First-principles data

crystal  space group  case  theory  remark  result  lab value
cubic SiSn  No. 221  -  revTPSS  doubtful: it includes the strain energy of another functional's geometry  formation energy 0.32 eV atom⁻¹  -
tetragonal RuCo2NiSi8  No. 123  pressurized to 4 GPa  DFT (PBEsol)  -  calculated bandgap 0.00 eV  -
monoclinic TiIr3O8  No. 12  pressurized to 2.5 GPa  DFT (PBEsol)  -  cell volume per atom 10.4 Å³ per atom  -
HfSSe  -  2D sheet  MS2  -  calculated smallest direct gap 1.823 eV  -
tetragonal RhPtCd4  No. 139  -  DFT (r2SCAN)  doubtful: the k-mesh, or the interpolation on it, may be too coarse  density of electronic states g(E) within roughly 0.2 eV on either side of the Fermi level 0.337 states/eV per atom  -
trigonal Sn4Ge7Si  No. 156  -  GFN1-xTB (tight binding)  -  elastic stiffness coefficient c44 17.89 GPa; Voigt-Reuss-Hill Poisson ratio ν_VRH 0.387; calculated Vickers hardness (empirical relation) 2.416 GPa; longitudinal wave speed c_L in a polycrystal 4.073 km/s; polycrystalline transverse sound velocity 1.750 km/s; Debye temperature (elastic) 196.8 K  -
orthorhombic GeSi3O8  No. 65  (001) plane strained biaxially by +1.5%  PET-MAD-S 1.6 (machine-learned potential)  -  cell volume per atom 8.3 Å³ per atom  -
L12 Ni3Fe  -  (001) plane strained biaxially by -1%  rev-vdW-DF2  -  density of electronic states g(E) within roughly 0.2 eV on either side of the Fermi level 0.793 states/eV per atom; spin polarisation near the Fermi level -61.24 %; largest atomic spin magnetic moment 2.819 μ_B; energy relative to the unstrained structure 1.955 meV/atom; mean biaxial stress (tension positive) -2.957 GPa  unstrained Ni3Fe (Cu3Au type (L1_2), Pm-3m): ordered moment = 2.97 μB (for Fe, 298 K, neutron diffraction and magnetization)
trigonal GaAlPSb  No. 156  -  DFT (PBE)  -  bulk elastic modulus 58 GPa  -
tetragonal Ga2Te5  No. 87  -  AM05  -  cell volume per atom 31.3 Å³ per atom  -
TiSnSSe3  -  sheet, -2% uniaxial strain along a shortest lattice vector  DFT (LDA)  doubtful  energy relative to the unstrained structure 3.588 meV/atom  -
cubic MgNiO2  No. 227  -  PW91  -  direction-averaged hole mass m_h (harmonic mean) 1.633 m0; largest atomic spin magnetic moment 1.546 μ_B  -
orthorhombic Hf3SiO8  No. 65  -  MACE-MPA-0 (machine-learned potential)  -  formation energy -3.38 eV atom⁻¹  -
monoclinic PtCu3Sn4  No. 10  (010) plane strained biaxially by -1%  DFT (LDA)  -  mean biaxial stress (tension positive) -1.512 GPa  -
monoclinic Y2Sc3InN6  No. 8  -  DFT (PBE)  -  length of lattice vector a 14.45 angstrom; b 3.315 angstrom; c lattice constant 6.626 angstrom; ρ 5.497 g/cm^3; ⟨d_NN⟩ 2.289 angstrom; lattice angle β of the conventional cell 103.2 °  -
CoPd  P-6m2  -  DFT (PBE)  -  formation energy 0.09 eV atom⁻¹  -
cubic SrTiO3  Pm-3m  -3.6% biaxial strain in the (110) plane  DFT (PBE)  -  lowest zone-center optical phonon frequency (negative if imaginary) -147.8 cm^-1; average ε_∞ 6.299  unstrained SrTiO3 (cubic perovskite, Pm-3m): electronic permittivity = 5.1 (single crystal, ellipsometry)
AgTlTeO3  Iba2  +1.12% shear strain between [100] and [010]  DFT (PBE)  -  electron effective mass m* 0.57 m0  -
tetragonal Sc4InN5  No. 139  -  PET-OMat-S+D3(BJ) (machine-learned potential)  -  G_Hill 138.5 GPa; polycrystalline Young's modulus (Hill) 336.3 GPa; elastic stiffness coefficient c11 401.8 GPa; elastic stiffness coefficient c12 85.12 GPa; elastic stiffness coefficient c13 110.0 GPa; elastic stiffness coefficient c33 350.4 GPa  -
hexagonal BaCl2  -  -  PBE+D3(BJ)  -  lowest zone-center optical phonon frequency (negative if imaginary) 39.02 cm^-1; average ε_∞ 3.297; direction-averaged n(0) 1.816; Δn (n_e − n_o) -0.024  BaCl2 (α, Pnma): refractive index = 1.736
Ag3CdNiSe4  P-43m  spins ferromagnetic  DFT (PBE)  -  formation energy -0.06 eV atom⁻¹  -
monoclinic InGaAl2O6  No. 8  [001]–[010] shear strain: +2.25%  DFT (PBEsol)  doubtful  direction-averaged hole mass m_h (harmonic mean) 3.901 m0  -
trigonal ZrPbSe4  No. 164  -  DFT (PBE)  -  calculated bandgap 0.00 eV  -
tetragonal VO2  No. 139  ε_[001] = +2%, uniaxial  DFT (PBEsol)  -  magnetization M 0.32 μB/atom  -
rhombohedral Zr4C3N  No. 166  (0001) plane strained biaxially by -2.25%  WC  -  density of electronic states g(E) within roughly 0.2 eV on either side of the Fermi level 0.187 states/eV per atom  -
forsterite (Mg2SiO4)  -  pressurized to 5 GPa  PET-OMat-S+D3(BJ) (machine-learned potential)  -  cell volume per atom 10.0 Å³ per atom  Mg2SiO4 (Pnma) at ambient pressure: volume = 10.37 Å³/atom (298 K, diffraction)
NaCl-type CaSe  -  pressurized to 0.5 GPa  DFT (PBE)  without LO-TO splitting  maximum zone-center phonon frequency (no LO-TO splitting) 173 cm^-1  CaSe (Fm-3m) at ambient pressure: highest zone-centre phonon = 168 cm⁻¹ (single crystal, infrared reflection)
monoclinic SnSiO4  No. 4  -  rSCAN  doubtful  direction-averaged hole mass m_h (harmonic mean) 5.585 m0  -
LiNbO3-type LiTaO3  -  (0001) plane strained biaxially by +2.4%  DFT (PBE)  -  cell volume per atom 11.2 Å³ per atom  unstrained LiTaO3 (R3c): volume = 10.56 Å³/atom (diffraction)
trigonal TaSi5C6  No. 156  -  DFT (PBE)  doubtful: it includes the strain energy of another functional's geometry  formation energy -0.12 eV atom⁻¹  -
zinc-blende CdS  F-43m  -  DFT (LDA)  doubtful  average ε_∞ 6.889; direction-averaged n(0) 2.625  electronic permittivity = 5.27 (zincblende), refractive index = 2.5 (hawleyite, at 589 nm)
rock-salt TiN  Fm-3m  +1% biaxial strain in the (001) plane  PET-OMAD-S (machine-learned potential)  -  cell volume per atom 9.4 Å³ per atom  unstrained TiN (Fm-3m): volume = 9.51 Å³/atom (diffraction)